Computed values

KTaO3 (Cmcm, No. 63) | HSE06@PBE | calculated band gap 5.9 eV; vs lab value: KTaO3 (perovskite, Pm-3m): band gap = 3.5 eV (approximate)
CrPb2O5 (C2/m, No. 12), under uniaxial strain of +1.6% in the [100] direction, other dimensions fixed | HSE06 | calculated band gap 2.8 eV; vs lab value: CrPb2O5 (C2/m): band gap = 2.2 eV (film, spectral photoconductivity)
ordered GaAs0.25P0.75 (P-43m, No. 215), +2.4% axial strain in the [110] direction | HSE06@PBE | calculated band gap 1.7 eV; vs lab value: GaAs0.25P0.75 (alloy, F-43m): band gap = 2.12 eV (300 K, indirect, single-crystal epitaxial film, optical measurement)
ordered PbTe0.5S0.5 (Fmmm, No. 69), under 4 GPa | PBE | calculated band gap 0.0 eV
ZnAl2O4 (Fd-3m), on the lattice of ZnGa2O4 | HSE06@PBE | calculated band gap 4.8 eV
rock-salt InN | LDA+SOC | calculated band gap 0.0 eV; vs lab value: InN (wurtzite, P63mc): band gap = 0.7 eV (298 K, approximate)
AgScS2 (R3m, No. 160) | PBE0 | calculated band gap 3.0 eV
ScAl3O6 (P-3m1, No. 164), (0001)-plane biaxial strain: -3%, cell clamped out of plane | GW (G0W0@PBE) | calculated band gap 6.9 eV
Bi2O2Se (I4/mmm, No. 139) | HSE06@PBE | calculated band gap 1.2 eV
Mg3Au (P6_3/mmc, No. 194) | r2SCAN+D3(BJ) | calculated band gap 0.0 eV
In6As2PSb3 (P31m, No. 157) | r2SCAN | calculated band gap 0.0 eV
BiSbO4 (Cmmm) | GW (G0W0@PBE) | calculated band gap 1.7 eV
BaTiO3 (Amm2, No. 38), +2.4% (001) biaxial strain | PBE0 | calculated band gap 4.4 eV; vs lab value: unstrained BaTiO3 (tetragonal perovskite): band gap = 3.2 eV (approximate value)
WSSe (P-3m1, No. 164), +1.2% axial strain in the [1-100] direction | PBE0 | calculated band gap 1.9 eV; vs lab value: WSSe (P3m1): optical gap = 1.84 eV (film, 1 layer, photoluminescence band centre)
ZnCr2O4 (I41/amd) | HSE06 | calculated band gap 4.3 eV
ScBi2GaO6 (R-3, No. 148), -3% (0001) biaxial strain | rev-vdW-DF2 | calculated band gap 2.5 eV
GaAl5As6 (Pmm2, No. 25), +1% axial strain in the [010] direction | PBE | calculated band gap 1.4 eV
Sc2H3P3O9 (P6_3/m, No. 176), +1.5% (0001) biaxial strain | HSE06 | calculated band gap 6.6 eV
CaPt5 (P6/mmm, No. 191) | PW91 | calculated band gap 0.0 eV
Sr2ZnMoO6 (Fm-3m) | PBE0@PBE | calculated band gap 4.8 eV; vs lab value: Sr2ZnMoO6 (I4/m): band gap = 2.7 eV (powder, diffuse reflectance)
rock-salt CoO | r2SCAN+rVV10 (remark: not the ground state) | calculated band gap 0.0 eV
NaAlO2 (Fd-3m, No. 227) | HSE06@PBE | calculated band gap 2.9 eV
ordered AlSe0.625S0.375 (Pm, No. 6), +2.4% (001) biaxial strain | HSE06@PBE | calculated band gap 1.7 eV
ordered Mg0.5Zn0.5O (P3m1, No. 156) | HSE06 | calculated band gap 3.5 eV; vs lab value: Mg0.5Zn0.5O (alloy): band gap = 4.5 eV (film)